Calculated properties

1. gamma′-Fe4C (space group Pm-3m): PBE electronic density of states near the Fermi level (within about 0.4 eV) 0.979 states/eV per atom, spin polarization near the Fermi level -51.29 %, max. atomic spin moment ms 3.037 μ_B
2. (001)-oriented B19 TiPt surface (space group Pmma), 19.3-Å-thick slab: PBE (remark: doubtful: it includes the strain energy of another functional's geometry) surface energy 1.74 J/m2
3. Na3H6VO7 (space group R3), neutral Na vacancy (Vac_Na), cell size N_atoms = 34: PBE average outward movement of the atoms coordinating the defect site 0.138 Å, maximum displacement of a host atom from its unrelaxed position 0.398 Å
4. ordered Cd0.2Zn0.8S (space group R3m): Stillinger-Weber (force field) atomic volume 20.7 Å^3/atom
5. Cd4H5F3 (space group P-43m): r2SCAN formation enthalpy -0.63 eV atom⁻¹
6. rutile-type ZrO2 (space group P42/mnm), (001) surface, 6.5 Å film: PBEsol calculated energy gap 3.98 eV; vs observed: bulk ZrO2 (P21/c): band gap 5.5 eV
7. YScAlInN4 (space group Pmm2): PET-OMat-S (machine-learned potential) formation enthalpy -1.06 eV atom⁻¹
8. spinel MgGa2O4: SevenNet-l3i5 (machine-learned potential) formation enthalpy -2.13 eV atom⁻¹